Computed values

crystal, symmetry, case, lab value, functional, remark, maximum zone-center phonon frequency (no LO-TO splitting) [cm-1]
antiperovskite ZnNi3C, -, "+1.6% biaxial strain in the (001) plane, other dimensions held", -, CHGNet 0.3.0 (machine-learned potential), without LO-TO splitting, 365
Rh3CuGa2, P-3m1, -, -, r²SCAN, without LO-TO splitting, 243
CoNb3, Fm-3m, -, -, LDA, without LO-TO splitting, 247
Sc2S2BrI, Pmm2, -, -, r2SCAN+D3(BJ), without LO-TO splitting, 337
AgRbC2, P4/mmm, -, "highest zone-centre phonon 1961 cm⁻¹ (powder, Raman)", vdW-DF2, without LO-TO splitting, 1960
RbCsGeBr4, I4mm, -2% biaxial strain in the (110) plane, -, r2SCAN+D3(BJ)-ATM, without LO-TO splitting, 141
SnHf2S6, P-3m1, at 0.5 GPa, -, rVV10, without LO-TO splitting, 342
SnVS2Se2, P-3m1, -2% biaxial strain in the (0001) plane, -, rVV10, without LO-TO splitting, 356